Calculated properties

Compound	Theory	Volume [A^3/atom]	observed
wurtzite zinc telluride	GGA-PBE	29.3	volume = 27.59 Å³/atom (diffraction)